Computed values

BLYP gives zinc-blende CdTe [F-43m] a calculated electronic band gap of 0.76 eV. Measurements on CdTe (F-43m) find a band gap of 1.5 eV (zinc blende).
RPBE predicts that the neutral V_Ge defect in ZnMgGeO4 [Imma] (calculated in a cell of 28 atoms) has a total spin moment m_s of the cell of 4 Bohr magnetons and a highest spin magnetic moment among all atomic sites of 0.496 Bohr magnetons.
LDA gives P substituting for Se in 1T-PtSe2 [P-3m1] (under +1.6% of biaxial strain in the (0001) plane, 1 in 18) (remark: doubtful: it includes the strain energy of another functional's geometry) a substitution energy of 0.16 eV.
r²SCAN gives the (110) face of W4Nb [I4/mmm] (9.0 Å thick layer) a mean nearest-neighbour distance of 2.681 Å, a film thickness t from the outermost nuclear positions of 6.875 Å and a closest atom–atom distance of 2.656 Å.
GGA-PBEsol gives the (110) surface of MnPtSb [F-43m] (8.8 Å film) a workfunction of 4.40 eV.
GGA-PBEsol predicts that the (100) face of SnGeO4 [Cmmm] (12.9 Å thick layer) has a calculated electronic band gap of 0.81 eV.
r²SCAN predicts that the B_C defect (next to 2 Hf and 4 Ta) in Ta3HfC4 [Pm-3m] (1-in-16 replacement) (remark: doubtful) has a substitution energy of 0.33 eV.
rev-vdW-DF2 predicts that a free-standing 2D crystal of orthorhombic tin selenide [Pnma] (2L) has an ionization potential of 4.52 eV. As measured, SnSe (orthorhombic (GeS-type, Pnma)) has an ionisation energy of 4.92 eV ((100) face, XPS secondary cut-off).
GGA-PBE gives the Co_Ir defect in cubic Laves phase Ir2Y (1-in-16 replacement) a DOS within ~0.4 eV of E_F of 0.761 states/eV per atom.
CHGNet 0.3.0+D3(BJ) (machine-learned potential) gives In7Sb7S7P2Te12 [P1] (pair in the close arrangement) (remark: doubtful: the cells may differ in a second way, such as a distortion that only some of them made, so their differences needn't come from the stated change) a pair interaction energy (negative = attractive) of 0.177 eV.
LDA predicts that cupric oxide [P42/mmc] has a DOS within ~0.4 eV of E_F of 0.565 states/eV per atom.
GGA-PBE predicts that a neutral H interstitial in C16 Zr2Ni [I4/mcm] (24-atom cell) has a DOS within ~0.4 eV of E_F of 1.100 states/eV per atom.
HSE06 predicts that the Sn_Ta defect in VTaO5 [Pnma] (1-in-4 replacement) has a calculated largest energy gap near the Fermi level of 2.349 eV, a calculated E_LUMO − E_HOMO of 0.000 eV and a highest spin magnetic moment among all atomic sites of 0.227 Bohr magnetons.
GGA-PBEsol gives NiRhCuAl [Pmm2] an E_f of -0.26 eV/atom.
r²SCAN predicts that the (110) face of gallium phosphide (11.7 Å thick layer) has a CBM depth below vacuum of 4.15 eV. Experimentally, it has an electron affinity of 3.45 eV (single crystal, (110) face, cleaved surface, approximate preliminary value, photoemission).
rev-vdW-DF2 gives a free-standing 2D crystal of orthorhombic germanium selenide (1L) an ionization potential of 4.68 eV. Experimentally, GeSe (orthorhombic layered, Pnma) has an ionisation energy of 5.48 eV (XPS).
LDA predicts that SiGe3S4Se4 [P1] has a calculated density of 4.064 g cm⁻³, a mean nearest-neighbour distance of 2.229 Å, a cell length a of 6.040 Å, a b-axis length of 6.062 Å, a c of 7.807 Å and an average distance between Ge and its 4 nearest neighbours of 2.304 Å.
TPSS predicts that the Ge_Sb defect (7-fold site) in Ir3Ge7-type molybdenum antimonide (1-in-28 replacement) (remark: doubtful) has a DOS within ~0.4 eV of E_F of 0.723 states/eV per atom.
LDA gives a sheet of 2H-TaS2 [P63/mmc] (2 layers) a workfunction of 6.19 eV. As measured, TaS2 (P63/mmc) has a work function of 5.6 eV.
r²SCAN predicts that the (100) face of SnMnCa [P4/nmm] (4.4 Å thick layer) (remark: not the ground state) has a DOS within ~0.2 eV of E_F of 0.697 states/eV per atom, a degree of spin polarisation around E_F of -31.73 % and a highest spin magnetic moment among all atomic sites of 4.064 Bohr magnetons.
RPBE gives InAlPAs [R3m] a calculated electronic band gap of 0.86 eV.
PET-OMAD-S (machine-learned potential) predicts that PTaC2 [R3m] has an E_f of 0.26 eV/atom.
PET-OMat-S (machine-learned potential) gives the (11-20) surface of In4GaP5 [R3m] (8.2 Å film) a surface formation energy of 0.56 J/m2.
RPBE gives the neutral V_O defect (6-fold site) in hexagonal lanthanum oxide [P-3m1] (30-atom simulation cell, O-rich chemical potentials) (remark: doubtful: it includes the strain energy of another functional's geometry) a defect formation enthalpy ΔH_f of 6.20 eV.
r2SCAN+rVV10 predicts that the Ga_Si defect in AlY2Si2 [Immm] (doped with 16.7% gallium) has a DOS within ~0.4 eV of E_F of 0.465 states/eV per atom.
GGA-PBEsol gives Nb substituting for Cr in C40 CrSi2 [P6222] (1 in 9) (remark: doubtful) a total spin moment m_s of the cell of 0.290 Bohr magnetons and a highest spin magnetic moment among all atomic sites of 0.082 Bohr magnetons.
GGA-PBEsol gives the (10-10) face of beta-diniobium nitride [P-31m] (4.6 Å thick layer) a workfunction of 3.63 eV.
GGA-PBE predicts that Pb3Sr [Pm-3m] has an atomic volume of 32.1 Å^3/atom. When Pb3Sr (P4/mmm) is measured, the volume is 30.84 Å³/atom (diffraction).
revTPSS gives AlInCTe [R3m] a hole eff. mass (directional harmonic avg.) of 0.154 m₀.
HSE06@PBE gives In3AgNa2S6 [C2/m] a calculated electronic band gap of 1.85 eV.
AM05 gives AlInSb2 [P-4m2] (remark: doubtful: it includes the strain energy of another functional's geometry) an excess enthalpy over a mechanical mixture of F-43m InSb and F-43m AlSb of 8.066 meV atom⁻¹.
LDA predicts that Ge3BrI5 [P3m1] (remark: doubtful: it includes the strain energy of another functional's geometry) has an E_f of -0.72 eV/atom.